| Compound | Space group | Case | Theory | Remark | Result | expt. |
|---|---|---|---|---|---|---|
| Bi5SbTe6 | No. 156 | - | PBEsol+D3(BJ) | doubtful: the gap is so narrow that the bands may be crossed or inverted | calculated smallest direct gap 0.108 eV | - |
| NbP | I41md | +1% biaxial strain in the (001) plane, other dimensions held | DFT (r2SCAN) | without LO-TO splitting | top optical phonon 381 cm-1 | unstrained NbP (non-centrosymmetric body-centred tetragonal (NbAs type), I41md): highest zone-centre phonon = 389.2 cm⁻¹ (single crystal, 300 K, polarized micro-Raman) |